zinc-blende GaSb in F-43m | PBEsol+D3(BJ) | calculated band gap: 0.00 eV; vs experiment: band gap 0.68 eV (zinc-blende, direct)
3R-MoSe2 in R3m | r2SCAN+D3(BJ) | calculated band gap: 0.98 eV; vs experiment: MoSe2 (3-layer polytype, R3m): optical gap 1.4 eV (nanostructure, 2 layers, 4 K, photoluminescence)